First-principles data

LiTeO3F [C2/m] by MS-B86bl -> mean electron effective mass 0.70 electron masses
Ga2SeS4 [C2/m] by r2SCAN+D3(BJ) -> hole mass (harmonic mean over directions) 0.756 m_e, highest zone-centre vibration of the computed cell 416.3 cm⁻¹
CaGeN [P4/nmm], +1% strain applied along the [001] axis by DFT-PBEsol -> lowest optical phonon at the zone centre (negative if imaginary) 121.9 cm⁻¹
MgHg2S3 [Immm] by DFT-PBEsol -> bulk modulus 79 GPa
GdFe2 [Fd-3m] by PBEsol+SOC (remark: not the ground state) -> net magnetic moment 3.34 μB per atom [observed: saturation moment per atom = 1.309 μB (polycrystal, 5 K, SQUID magnetometry)]
BaMgS2 [Cmcm] by evGW0@r2SCAN -> calculated smallest direct gap 4.058 eV
WIr2Si2 [P-3m1] by DFT (r2SCAN) -> resistivity times mean free path, ρλ (along c) 9.038 10⁻¹⁶ Ω m²
In3Ga2P2Sb3 [C2], +1.6% equibiaxial strain in (010) by r2SCAN+D3(BJ) -> energy relative to the unstrained cell 3.765 meV/atom, mean in-plane stress, positive in tension 1.315 GPa
InCuS2 [P3m1], with the lattice vectors of YCuS2 by hybrid DFT (HSE06) (remark: without LO-TO splitting) -> highest zone-center phonon frequency 328 cm⁻¹ [observed: unstrained InCuS2 (I-42d): highest zone-centre phonon = 328 cm⁻¹ (infrared spectroscopy)]
HfZrMoRh [P4mm] by PET-OMat-S (machine-learned potential) -> elastic constant C44 42.11 GPa, Poisson's ratio (Hill average) 0.358, longitudinal speed of sound in a polycrystal 4.581 km/s, transverse speed of sound in a polycrystal 2.154 km/s, elastic Debye temperature 275.4 K
RbAuS [Cmcm], with the lattice vectors of KAuS by DFT (r2SCAN) -> calculated smallest direct gap 2.681 eV
Mg3Zn4Se7 [R3] by DFT-PBEsol (remark: without LO-TO splitting) -> highest zone-center phonon frequency 293 cm⁻¹